DFT results

We ran GGA-PBE on Br substituting for Se in Al2SeS (space group P-6m2) (1 in 8) (remark: doubtful: the moment doesn't fit the electron count, so bands are partly filled on this k-mesh) and found that its net spin magnetisation per cell is 0.864 Bohr magnetons and its highest spin magnetic moment among all atomic sites is 0.042 Bohr magnetons. We ran GGA-PBEsol on the (11-20) facet of α-NiS (space group P63/mmc) (film 5.1 angstroms in thickness) and found that its density of states N(E) averaged over approximately EF ± 0.4 eV is 0.765 states/eV per atom. When monoclinic Cr3Se4 is calculated with GGA-PBE, the volume is 20.0 Å^3/atom. We ran GGA-PBE on the (11-20) facet of Al1 In3 N4 (space group P3m1) (film 8.6 angstroms in thickness) and found that its E_vac − E_VBM is 5.36 eV. When a neutral tantalum vacancy defect in As4 Ga4 Sc1 Ta2 Y1 (space group C222) (24-atom cell, chemical potentials of the pure elements) is calculated with GGA-PBEsol, the ΔEf is 1.95 eV. We ran GGA-PBEsol on the (11-20) facet of Ge1 Si2 Sn1 (space group P3m1) (H-terminated 4.0 Å slab) and found that its nucleus-to-nucleus film thickness excluding hydrogen atoms is 2.172 Å and its d_min (non-H atoms only) is 2.340 Å. We ran GGA-PBE on the (100) facet of Cu2 Se2 Tl1 (space group I4/mmm) (film 7.6 angstroms in thickness) and found that its density of states N(E) averaged over approximately EF ± 0.2 eV is 0.542 states/eV per atom. We ran GGA-PBE on a neutral tungsten vacancy defect in a sheet of S2 W1 (36-atom simulation cell, biaxially strained in-plane by +1.2%) and found that its theoretical widest gap in the density of states around EF is 0.680 eV and its theoretical E_gap (HOMO-LUMO) is 0.249 eV. When the (100) facet of Hf1 O2 (space group P42/nmc) (film 3.6 angstroms in thickness) is calculated with PET-MAD-S 1.6+D3(BJ) (machine-learned potential), the specific surface energy is 1.32 J/m^2. We ran GGA-PBE on the (010) surface of Ta2AsP (space group Imm2) (8.5 Å film) and found that its work function Φ is 4.70 eV. We ran GGA-PBEsol on a (110) film of NiZn (about 8 Å thick, with Hg for the outermost Zn) and found that its work function Φ is 4.66 eV. We ran LDA on the (100) facet of Ge1 Sn1 (space group Pmma) (H-terminated 8.6 Å slab) and found that its E_vac − E_VBM is 4.56 eV. When a neutral selenium vacancy defect in Mo1 S1 Se1 (space group P-6m2) (24-atom cell, chemical potentials of the pure elements) is calculated with r2SCAN+rVV10, the ΔEf is 2.89 eV. When a neutral carbon interstitial defect in orthorhombic RuB2 (24-atom host supercell, B-rich regime) is calculated with rev-vdW-DF2 (remark: doubtful: it includes the strain energy of another functional's geometry), the ΔEf is 5.32 eV. When an ultrathin sheet of Bi1 Ge1 Sb1 Te4 (space group R3m) (2 ML) is calculated with rev-vdW-DF2, the electron effective mass is 0.09 mₑ. We ran LDA on S3 Sb2 (space group Pnma) and found that its volume is 23.0 Å^3/atom. When it is measured, the volume is 24.22 Å³/atom (128 K, diffraction).